Relaxed structures from a DFT study of Re on Zn's site in ZnS (F-43m)

They can include metastable forms and reference structures, such as a clean host or a free molecule. Learned potentials proposed many of the starting structures, and made any amorphous part.

A periodic cell (ReS27Zn26, atomic moments summing to 0.7 μB), relaxed in r2SCAN:
54
Lattice="-8.0852 0 8.0852 0 8.0852 8.0852 -8.0852 8.0852 0" pbc="T T T"
Zn -5.388 2.695 2.695
Zn -8.08 5.419 2.682
Zn -2.687 5.358 2.689
Zn -5.357 8.049 2.733
Zn -8.068 10.775 2.712
S -9.424 9.425 4.045
S -4.042 4.028 4.054
S -6.732 6.723 4.062
Zn -2.751 8.037 5.331
Zn -10.779 5.4 5.389
Zn -5.402 5.367 5.408
Zn -13.48 8.075 5.407
Zn -8.083 8.085 5.395
Zn -10.773 10.778 5.398
Zn -5.395 10.78 5.392
S -6.753 4.002 6.748
S -9.427 6.726 6.745
S -4.053 6.721 6.74
S -12.118 9.42 6.747
S -6.736 9.43 6.742
S -9.423 12.127 6.743
Re -8.107 0.126 8.05
Zn -13.486 5.408 8.084
Zn -8.086 5.379 8.089
Zn -10.775 8.079 8.095
Zn -5.394 8.084 8.086
Zn -13.46 10.774 8.101
Zn -8.081 10.787 8.092
Zn -2.727 10.792 8.068
Zn -10.755 13.5 8.094
S -9.423 4.001 9.425
S -12.114 6.714 9.442
S -6.739 6.724 9.434
S -9.424 9.423 9.439
S -4.04 9.426 9.43
S -12.116 12.138 9.43
S -6.733 12.13 9.437
S -9.365 14.882 9.378
S -14.778 9.38 9.476
Zn -5.387 5.395 10.783
Zn -8.085 8.079 10.785
Zn -10.777 10.782 10.774
Zn -10.761 16.162 10.765
S -9.434 6.71 12.117
S -6.734 9.421 12.129
S -12.133 9.451 12.12
S -14.818 12.134 12.138
S -9.441 12.148 12.106
S -12.124 14.838 12.127
Zn -8.097 10.79 13.432
Zn -16.163 13.489 13.489
S -9.518 9.424 14.731
S -12.145 12.143 14.81
S -14.872 14.876 14.881
